Calculations on BaAu₂ [No. 191] (compare: mixture) with PBEsol yield a volume in PBEsol of 27.17 Å³ per atom and a formation energy in PBEsol of -0.679 eV per atom. Experiment gives it a volume of 27.44 Å³/atom (diffraction).

With PBEsol, we obtain for LaRh3B2 [P6/mmm] (compare: mixture) a volume in PBEsol of 13.35 Å³ per atom and a formation energy in PBEsol of -0.699 eV per atom. Measurements on it find a volume of 13.63 Å³/atom (diffraction).

With PBEsol, we obtain for Ba₂ThC₆ [No. 15] (compare: mixture) a volume in PBEsol of 19.12 Å³ per atom and a formation energy in PBEsol of 0.013 eV per atom.

With PBEsol, we obtain for Rh₃PbB [No. 221] (compare: mixture) a volume in PBEsol of 14.16 Å³ per atom and a formation energy in PBEsol of -0.195 eV per atom.

With PBEsol, we obtain for WCoP [No. 62] (compare: mixture) a volume in PBEsol of 11.85 Å³ per atom and a formation energy in PBEsol of -0.559 eV per atom.

With PBEsol, we obtain for Hf2Ni3Ge4 [Cmce] (compare: mixture) a volume in PBEsol of 14.26 Å³ per atom and a formation energy in PBEsol of -0.596 eV per atom.

Calculations on TiNiGe [No. 62] (compare: structure) with PBEsol yield a volume in PBEsol of 13.49 Å³ per atom and a formation energy in PBEsol of -0.747 eV per atom.

Calculations on HfIrSn [No. 189] (compare: structure) with PBEsol yield a volume in PBEsol of 18.64 Å³ per atom and a formation energy in PBEsol of -0.704 eV per atom.